Simulation summary

Formula, Space group, Case, observed, Theory, Remark, Result
Al2AsP, P-4m2, "neutral As vacancy, 32-atom cell", -, PBE, -, net spin magnetic moment per cell 0.925 Bohr magnetons; highest spin magnetic moment among all atomic sites 0.033 Bohr magnetons
Zn2SSe(010) slab, Cm, thickness t = 5.8 Å, -, PBEsol, -, electron affinity χ 3.72 eV
Bi2Te3, R-3m, "sheet, 3 layers", "Bi2Te3 (rhombohedral tetradymite, R-3m): band gap 0.14 eV (film, 10 layers, 300 K, ARPES)", HSE06, -, calculated Eg 0.76 eV
ScGaN2, P3m1, "(11-20) surface, 8.4 Å film", -, LDA, -, ionization potential 4.44 eV
MoWSe4, C2/m, -, -, CHGNet 0.3.0+D3(BJ) (machine-learned potential), -, average volume per atom 19.9 A^3/atom
VHfTi2O8, Pm, -, -, revTPSS, doubtful: it includes the strain energy of another functional's geometry, formation energy -2.84 eV/atom
Ge3Si3N8, R-3m, "neutral antisite Ge on the Si sublattice (GeSi) (4-fold site), 28-atom cell, chemical potentials of the pure elements", -, LDA, doubtful: it includes the strain energy of another functional's geometry, E_form 2.05 eV
zirconium(IV) oxide (ZrO2), P42/nmc, "(100) face, thickness t = 7.2 Å", -, LAK, -, ionization potential 6.22 eV